{"compound": "Co2MnWP2", "space_group": "Pmn21", "method": "DFT (r2SCAN)", "calculated electronic band gap [eV]": 0.0}
{"compound": "L10 AuAg(101) surface", "space_group": "P4/mmm", "system": "d_slab = 12.0 Å", "method": "PW91", "calculated electronic band gap [eV]": 0.0}
{"compound": "GeSSe", "space_group": "P2₁/m", "method": "PBE+D3(BJ)", "calculated electronic band gap [eV]": 0.0}
{"compound": "arsenic triselenide", "space_group": "P2₁/c", "system": "2D sheet, 3L", "experiment": "bulk As2Se3 (P21/c): band gap 2.1 eV (crystalline)", "method": "HSE06@PBE", "calculated electronic band gap [eV]": 1.7}
{"compound": "LiPS₃(110) surface", "space_group": "C2/m", "system": "d_slab = 11.3 Å", "method": "PBE0@PBE", "calculated electronic band gap [eV]": 4.0}
{"compound": "ordered WReS₂Te₁.₅Se₀.₅", "space_group": "Pm", "method": "vdW-DF", "calculated electronic band gap [eV]": 0.0}
{"compound": "CrB-type SrSi", "space_group": "Cmcm", "system": "(001) surface, 12.1 Å film", "method": "DFT (PBEsol)", "calculated electronic band gap [eV]": 0.0}
{"compound": "AlN", "space_group": "F-43m", "system": "(110) surface, 4.6 Å film", "experiment": "bulk AlN (zinc blende, F-43m): band gap 5.34 eV (indirect)", "method": "hybrid DFT (HSE06)", "calculated electronic band gap [eV]": 2.8}
{"compound": "RuCo₃Si₈", "space_group": "Cmmm", "method": "revPBE", "calculated electronic band gap [eV]": 0.0}
{"compound": "Mg2CaCl6", "space_group": "C2/m", "system": "sheet, 2 layers", "method": "optB88-vdW", "calculated electronic band gap [eV]": 5.4}
{"compound": "HfMoO₅(100) surface", "space_group": "Pmn2₁", "system": "d_slab = 3.8 Å", "method": "PBE0@PBE", "calculated electronic band gap [eV]": 4.9}
{"compound": "HgZn4Se4Te", "space_group": "Imm2", "system": "(100) surface, 6.3 Å film", "method": "DFT (PBE)", "calculated electronic band gap [eV]": 1.2}
{"compound": "ordered Hg₀.₆Zn₀.₄Se₀.₂Te₀.₈", "space_group": "Cm", "method": "DFT (r2SCAN)", "calculated electronic band gap [eV]": 0.0}
{"compound": "ZnIn₂(101) surface", "space_group": "I4/mcm", "system": "d_slab = 6.5 Å", "method": "DFT (PBE)", "calculated electronic band gap [eV]": 0.0}
{"compound": "Sn₃S₃TeSe₂", "system": "2D sheet", "method": "DFT (r2SCAN)", "calculated electronic band gap [eV]": 0.8}
{"compound": "InAlO₃(11-20) surface", "space_group": "R3m", "system": "d_slab = 9.8 Å", "method": "HSEsol", "calculated electronic band gap [eV]": 2.7}
{"compound": "Ti₂CN(10-10) surface", "space_group": "R-3m", "system": "d_slab = 3.5 Å", "method": "DFT (PBE)", "calculated electronic band gap [eV]": 0.0}
{"compound": "vanadium(III) oxychloride", "space_group": "Pmmn", "system": "2D sheet, 1L", "experiment": "bulk VOCl (Pmmn): band gap 2.0 eV", "method": "PBE+D3(BJ)", "calculated electronic band gap [eV]": 0.0}
{"compound": "tungsten phosphide(11-20) surface", "space_group": "P-6m2", "system": "d_slab = 11.2 Å", "experiment": "bulk WP (Pnma): band gap 0 eV (a metal, no gap)", "method": "DFT (PBEsol)", "calculated electronic band gap [eV]": 0.0}
{"compound": "akimotoite (magnesium metasilicate)", "space_group": "R-3", "system": "(0001) facet, d_slab = 13.7 Å", "experiment": "bulk MgSiO3 (enstatite, Pbca): band gap 8.8 eV (300 K, normal-incidence specular reflectance)", "method": "PBEsol+D3", "calculated electronic band gap [eV]": 4.2}
{"compound": "MoSSe", "space_group": "Cm", "experiment": "MoSSe (P3m1): band gap 1.96 eV (film, 1 layer, 13 K, scanning tunnelling spectroscopy)", "method": "HSE06@PBE", "calculated electronic band gap [eV]": 1.3}
{"compound": "ordered In₀.₅Ga₀.₅Se", "space_group": "Cm", "system": "2D sheet, 3L", "method": "HSE06@PBE", "calculated electronic band gap [eV]": 1.5}
{"compound": "germanium arsenide", "system": "2D sheet", "method": "HSE06@PBE", "calculated electronic band gap [eV]": 2.1}
{"compound": "ordered BiSbS₁.₅Te₁.₅", "space_group": "Cm", "method": "DFT (LDA)", "calculated electronic band gap [eV]": 0.4}